{"compound": "yttrium niobate (YNbO₄)", "space_group": "P2/c", "system": "-2.4% uniaxial strain along [100]", "experiment": "YNbO4 (C2/c): optical gap = 4.4 eV (at an unstated temperature, from Tauc plots of transmittance, on a single crystal)", "method": "DFT-PBEsol", "calculated band gap [eV]": 3.41}
{"compound": "Co₂NiIn₃", "space_group": "P4/mmm", "method": "BEEF-vdW", "calculated band gap [eV]": 0.00}
{"compound": "InGa₂", "space_group": "I4/mmm", "method": "DFT-HSE06", "calculated band gap [eV]": 0.00}
{"compound": "PbSe2", "space_group": "I4/mcm", "system": "-0.75% biaxial strain in the (001) plane", "method": "DFT-PBEsol", "calculated band gap [eV]": 0.00}